Calculated properties

r²SCAN gives Sn2VTaSb2 (#22) a volume of 21 Å³ per atom. r²SCAN gives LaGeBO5 stillwellite (#144) a share of the positive part of the expansion at 300 K that modes with a negative Grüneisen parameter cancel, by r2SCAN of 4 % and a mean linear thermal expansion at 300 K in the full quasi-harmonic approximation by r2SCAN of 4.3 10⁻⁶/K. HSE gives Zr2SmLaO7 (#74) (remark: 4f levels left out) a calculated band gap of 5.2 eV. a fit to the RPA's screening (on r2SCAN's bands) predicts that VZrPbLiO6 (#146) has an inverse range of the screening of 1.37 Å⁻¹. HSE predicts that Ga2FeN3 (#119) has a calculated least direct gap of 3.42 eV. r2SCAN+rVV10 predicts that ordered Mg0.5Cd0.5As2 (#22) has a magnetic moment of 0.0 μB per atom. HSE gives Pb2Cs2O3 (#52) a volume of 28 Å³ per atom. r2SCAN+rVV10 gives MoHgAsPSe2 (#156) a formation energy of -0.3 eV per atom. HSE predicts that Ca2RbCsH6 (#225) has a calculated least direct gap of 4.37 eV. r2SCAN+U gives KFePtO4 (Pmmn) a free path beyond which half of the heat is carried at 300 K by the Boltzmann equation in r2SCAN+U of 33.0 nm and a share of the heat-carrying phonons' scattering that is by four-phonon collisions at 300 K by the Boltzmann equation in r2SCAN+U of 7.8 %. r2SCAN, at 300 K with vibrations predicts that chalcopyrite BeSiP2 has a volume at 300 K with vibrations by r2SCAN of 16.84 Å³ per atom. r²SCAN predicts that the (11-1) surface of LaAgSe2 (P21/c) has a surface energy of 0.5 J/m². r²SCAN gives As4S6 (Fd-3m) an electronic permittivity by r2SCAN of 3.78. As measured, As4S6 (phase not stated) has an electronic permittivity of 7.5. HSE predicts that Ga4Ge3SiSe4 (R-3m) has a calculated band gap of 1.2 eV. G0W0 from r2SCAN predicts that Ruddlesden-Popper Ba2SnO4 (I4/mmm) has a calculated excess of the least direct gap over the band gap by G0W0, before the exciton of 0.38 eV. r²SCAN gives AuCuBa2 (#194) a density of 5.79 g/cm³, an energy above competing phases of 21 meV/atom, a cohesive energy of 3.25 eV/atom and a states at Fermi level of 0.54 per eV per atom. Meep, on r2SCAN with the gap of HSE06 gives Cu2MgTe2 (R-3m) a wire-grid extinction ratio at 193 nm of 26.3 dB and a wire-grid transmittance at 193 nm of 31 %. r2SCAN+rVV10 gives HfSe2S (#11) an electron mass in the lightest direction of 0.11 mₑ, an electron mass in the heaviest direction of 5.53 mₑ, a density-of-states mass of the electrons of 1.48 mₑ, an electrons' distance to the next band at their edge of 0.27 eV, an electrons' least distance to the next band, among the states near their edge of 0.14 eV and a distance from the electrons' edge to the other spin's of 0.00 eV. r²SCAN predicts that Hf2YK2O2N3 (#166) has a bulk modulus of 121 GPa. r²SCAN predicts that a (0 0 1)-oriented Ga2BeO4 surface (#62) has a surface energy of 1.1 J/m². r2SCAN+D4 predicts that HfI2 (#194) has a volume of 31 Å³ per atom. r²SCAN predicts that Al4BaGeTe8 (#5) has a formation energy of -0.7 eV per atom. r2SCAN+U+rVV10 gives MnCs3Br5 (#140) a volume of 38 Å³ per atom. When it is measured, the volume is 39.83 Å³/atom (diffraction). r²SCAN gives Re2W3Ti (#164) a density of 17.46 g/cm³, an energy above competing phases of 46 meV/atom, a cohesive energy of 7.50 eV/atom and a states at Fermi level of 0.42 per eV per atom. r²SCAN predicts that Mg3Al13O2 (P-3m1) has a formation energy of -0.6 eV per atom. r2SCAN+rVV10 predicts that InPb3Te4 (#225) has a density of 7.72 g/cm³, an energy above competing phases of 33 meV/atom and a cohesive energy of 3.17 eV/atom. r2SCAN+rVV10 gives TiTeS (#156) a volume of 23 Å³ per atom. r2SCAN+U gives CuSc3O5 (Pbam) a formation energy of -3.2 eV per atom. r²SCAN predicts that HgCaSi (#216) has a volume of 24 Å³ per atom. r2SCAN+rVV10 gives CsSb2I7 (#42) a density of 4.76 g/cm³, an energy above competing phases of 65 meV/atom and a cohesive energy of 2.24 eV/atom. HSE gives stibioclaudetite (SbAsO3) a calculated band gap of 4.5 eV. r²SCAN gives Al5Bi3O12 (#230) a formation energy of -2.5 eV per atom.